With DFT-PBE, we obtain for cubic Laves phase YFe2 an Y spin magnetic moment m_s of 0.33 Bohr magnetons and a Fe spin magnetic moment m_s of 1.95 Bohr magnetons. In the lab, it shows an ordered moment of 1.77 μB (cubic, for Fe, from net magnetization and neutron Y moment). With DFT-HSE06, we obtain for hcp Y an Y spin magnetic moment m_s of 0.41 Bohr magnetons. With r2SCAN0, we obtain for B1 Fe14 Y2 [P4_2/mnm, no. 136] an Y spin magnetic moment m_s of 0.57 Bohr magnetons, a Fe spin magnetic moment m_s of 3.25 Bohr magnetons and a B spin magnetic moment m_s of 0.38 Bohr magnetons. As measured, it has an ordered moment of 2.4 μB (for Fe, 4.2 K, 16k1 site, neutron diffraction). With r2SCAN+rVV10, we obtain for Fe3 Y1 [R-3m, no. 166] an Y spin magnetic moment m_s of 0.52 Bohr magnetons and a Fe spin magnetic moment m_s of 2.68 Bohr magnetons. Measurements on Fe3 Y1 (R-3m) find an ordered moment of 1.77 μB (polycrystal, for Fe, 2 K, mean over Fe sites).